Simulation summary

Within rVV10, CaO4Sn2Zn (P4mm, tetragonal) (pressure: 2 GPa) is found to have a cell volume per atom of 15.2 Å^3/atom.
corundum-type Ti2O3 (R-3c) was studied in MACE-MPA-0 (machine-learned potential), where its cell volume per atom equals 10.6 Å^3/atom. Experiment gives it a volume of 10.44 Å³/atom (diffraction).
Within PET-OMat-S (machine-learned potential), ordered Hg0.5Zn0.5Se0.5Te0.5 (Pmm2, orthorhombic) is found to have a cell volume per atom of 30.0 Å^3/atom.
Li13Sn5 (P-3m1, trigonal) (pressure: 9 GPa) was studied in PBEsol, where its cell volume per atom equals 14.4 Å^3/atom. Experimentally, Li13Sn5 (P-3m1) at ambient pressure has a volume of 18.20 Å³/atom (diffraction).
ScHf5 (P-62m) was studied in PET-MAD-S 1.6 (machine-learned potential), where its cell volume per atom equals 22.7 Å^3/atom.
Within PET-OMat-S (machine-learned potential), Pb6GaBi (R-3m) is found to have a cell volume per atom of 31.1 Å^3/atom.
C2MoZr (P4/mmm, tetragonal) (+1.5% (001) biaxial strain) was studied in PET-OMAD-S (machine-learned potential), where its cell volume per atom equals 11.6 Å^3/atom.
Ge3Si7 (Imm2) (at 4 GPa) was studied in GFN1-xTB (tight binding), where its cell volume per atom equals 21.7 Å^3/atom.
Within PET-MAD-S 1.6 (machine-learned potential), α-AlLiO2 (R-3m, rhombohedral) is found to have a cell volume per atom of 7.9 Å^3/atom. In experiments on AlLiO2 (P41212), the volume is 10.43 Å³/atom (345 K, diffraction).
Within MACE-MPA-0 (machine-learned potential), PdSb (Fm-3m) is found to have a cell volume per atom of 21.5 Å^3/atom. Experiment gives PdSb (P63/mmc) a volume of 20.10 Å³/atom (diffraction).
ilmenite-type GeMnO3 was studied in PBEsol, where its cell volume per atom equals 10.5 Å^3/atom. In experiments on GeMnO3 (Pbca), the volume is 12.07 Å³/atom (diffraction).
Within PBE+U, Co2Cs2O5Rb4 (P42/mnm, tetragonal) is found to have a cell volume per atom of 23.7 Å^3/atom.